Computed values

Experiment gives CuO (C2/c) a shear modulus of 47 GPa (polycrystal, measured elastic data extrapolated to full density) and a Young's modulus of 125 GPa (polycrystal, measured elastic data extrapolated to full density). Calculations on tetragonal copper monoxide (CuO) (P4_2/mmc) with r2SCAN yield a shear modulus of elasticity of 29 GPa and a Young's modulus E of 83 GPa. With r2SCAN+rVV10, we obtain for trigonal ZnSnSe2 (P3m1) a formation energy of -0.6 eV atom⁻¹.